{"compound": "AlBNAs", "space_group": "R3m", "method": "r²SCAN", "volume per atom [Å³/atom]": 12}
{"compound": "solid hydrogen peroxide (HO)", "system": "under an applied pressure of 2 GPa", "method": "vdW-DF-cx", "remark": "without LO-TO splitting", "highest phonon wavenumber at q = 0 (without LO–TO splitting) [1/cm]": 2762}
{"compound": "SnAlNb6", "space_group": "Pm-3", "method": "GGA-PBEsol", "density of states within about 0.2 eV of the Fermi energy [states/eV per atom]": 1.423}
{"compound": "Mg3ZnO4", "space_group": "P-43m", "method": "DD-r2SCANH", "computed bandgap energy [eV]": 6.0}
{"compound": "RhNa2CsCl6", "space_group": "R-3", "method": "GGA-PBEsol", "static dielectric constant": 5}
{"compound": "Ca2Ga2Al2Se7S", "space_group": "Pm", "method": "GGA-PBEsol", "highest zone-center phonon frequency of the computed cell [1/cm]": 407.7, "energy of mixing ΔE_mix (reference states: CaGaAlS4 and CaGaAlSe4, both in space group Cmcm) [meV/atom]": -0.830}
{"compound": "KGeSb", "space_group": "P3m1", "method": "HSE", "E_form [eV atom⁻¹]": -0.3}
{"compound": "Mo3Nb", "space_group": "P4/mmm", "method": "GGA-PBEsol", "C13 [GPa]": 154.2, "C33 [GPa]": 461.4, "C44 [GPa]": 91.10, "Poisson's ratio νH in the Hill approximation": 0.309, "vL (polycrystal) [km/s]": 6.378, "transverse acoustic velocity vT in polycrystalline form [km/s]": 3.353}
{"compound": "Na2RbCsSe2", "space_group": "P4mm", "method": "PET-MAD-S 1.6 (machine-learned potential)", "remark": "without LO-TO splitting", "highest phonon wavenumber at q = 0 (without LO–TO splitting) [1/cm]": 199}
{"compound": "TiSc2O", "space_group": "P63/mmc", "method": "PBEsol+U", "volume per atom [Å³/atom]": 16}
{"compound": "VPt3", "space_group": "Pm-3m", "system": "+3% uniaxial strain along [001]", "method": "GGA-PBEsol", "volume per atom [Å³/atom]": 15, "lab value": "unstrained VPt3 (Pm-3m): volume = 14.59 Å³/atom (diffraction)"}
{"compound": "Cs2SrCdCl6", "space_group": "Fm-3m", "method": "GGA-PBEsol", "volume per atom [Å³/atom]": 31}
{"compound": "NbHf2Se2Te4", "space_group": "P3m1", "system": "+1.5% strain along [11-20], no Poisson relaxation", "method": "HSE12s", "density of states within about 0.2 eV of the Fermi energy [states/eV per atom]": 0.321}
{"compound": "alpha-quartz SiO2", "space_group": "P3221", "method": "r²SCAN", "volume per atom [Å³/atom]": 13, "lab value": "volume = 12.56 Å³/atom (diffraction)"}
{"compound": "TeSe2", "space_group": "C2/m", "system": "uniaxial strain ε = +1% along [001]", "method": "optB88-vdW", "volume per atom [Å³/atom]": 29}
{"compound": "SnMgO3", "space_group": "Cmcm", "method": "HSE", "volume per atom [Å³/atom]": 11}
{"compound": "CuNi2Hf", "space_group": "I4/mmm", "method": "GGA-PBEsol", "ρ0λ averaged over transport directions [10⁻¹⁶ Ω m²]": 12.83, "(ρλ)_ab [10⁻¹⁶ Ω m²]": 13.25, "ρλ along the c-axis [10⁻¹⁶ Ω m²]": 12.08, "Poisson's ratio νH in the Hill approximation": 0.319, "vL (polycrystal) [km/s]": 4.973, "transverse acoustic velocity vT in polycrystalline form [km/s]": 2.566}
{"compound": "rutile SnO2", "space_group": "P42/mnm", "system": "+0.75% biaxial strain in the (100) plane", "method": "HSE", "c-axis length [Å]": 3.212, "density ρ [g/cm^3]": 6.904, "average nearest-neighbor distance [Å]": 2.059, "shortest O–neighbor distance in the first coordination shell [Å]": 2.059, "longest O–neighbour distance in the first coordination sphere [Å]": 2.067, "perpendicular strain ε⊥ along the (100) normal [%]": -0.951, "lab value": "unstrained SnO2 (rutile, P42/mnm): a = 4.737, c = 3.186 Å (low temperature); unstrained SnO2 (tetragonal, P42/mnm): density = 7 g/cm³"}
{"compound": "BeSrPH", "space_group": "P3m1", "method": "PET-OMAD-S (machine-learned potential)", "Voigt–Reuss–Hill shear modulus [GPa]": 50.75, "VRH Young's modulus [GPa]": 120.7, "C11 [GPa]": 147.5, "C12 [GPa]": 36.17, "C13 [GPa]": 31.33, "C33 [GPa]": 99.91}
{"compound": "Zn4CaO5", "space_group": "C2/m", "method": "MACE-MPA-0 (machine-learned potential)", "E_form [eV atom⁻¹]": -1.7}
{"compound": "BaSiTe3", "space_group": "P-1", "method": "GGA-PBEsol", "transverse acoustic velocity vT in polycrystalline form [km/s]": 1.344, "ΘD (elastic) [K]": 136.4}
{"compound": "Sr5BaO6", "space_group": "C2/m", "method": "DFT-LDA", "computed bandgap energy [eV]": 2.8}
{"compound": "Cs3RbI4", "space_group": "Cmmm", "system": "on the lattice of Cs3RbBr4", "method": "DD-r2SCANH", "computed bandgap energy [eV]": 6.5}
{"compound": "MgBaGe", "space_group": "P4/nmm", "method": "r²SCAN", "lattice parameter along the a axis [Å]": 4.675, "c-axis length [Å]": 7.893, "density ρ [g/cm^3]": 4.509, "average nearest-neighbor distance [Å]": 3.052, "mean Mg–neighbor distance (4 nearest neighbors) [Å]": 2.843, "lab value": "a = 4.64, c = 7.92 Å (anti-PbFCl type), density = 4.56 g/cm³ (anti-PbFCl type, from cell volume, X-ray)"}